ZnCdGa4O8 in F-43m by PBEsol -> cell volume per atom 11.0 A^3/atom
In8AlGaP6As4 in P1 by PBE -> cell volume per atom 26.4 A^3/atom
GaB3SbP3 in R3m by MACE-MPA-0 (machine-learned potential) -> cell volume per atom 15.2 A^3/atom
B2 CoFe in Pm-3m by EAM (force field) -> cell volume per atom 11.4 A^3/atom; vs experimental value: volume = 11.66 Å³/atom (diffraction)
Sr3Zr2SnO9 in Cmmm by MACE-MPA-0 (machine-learned potential) -> cell volume per atom 14.5 A^3/atom
tetragonal BiOBr in P4/nmm by PBE+D3(BJ) -> cell volume per atom 21.0 A^3/atom; vs experimental value: volume = 20.64 Å³/atom (diffraction)
KHg2 in Imma by r2SCAN -> cell volume per atom 31.7 A^3/atom; vs experimental value: volume = 30.55 Å³/atom (diffraction)
HfSn3O8 in P3m1 by PBEsol -> cell volume per atom 29.1 A^3/atom
Mg2SnSiN4 in I-4 by PBE -> cell volume per atom 12.5 A^3/atom
WTiIr2O8 in Immm by r2SCAN -> cell volume per atom 10.8 A^3/atom
SiC7 in P-43m by PBE -> cell volume per atom 6.9 A^3/atom
Pt2GaSb in Pmn21 by PET-MAD-S 1.6 (machine-learned potential) -> cell volume per atom 18.0 A^3/atom
ScAlN2 in Pmmn by PET-OMat-S (machine-learned potential) -> cell volume per atom 10.1 A^3/atom
RbWO3 in Pm-3m by LDA -> cell volume per atom 12.2 A^3/atom
WSn2 in P6222 by PBE -> cell volume per atom 19.9 A^3/atom
IrPd3 in P-3m1 by PET-OMat-S (machine-learned potential) -> cell volume per atom 15.0 A^3/atom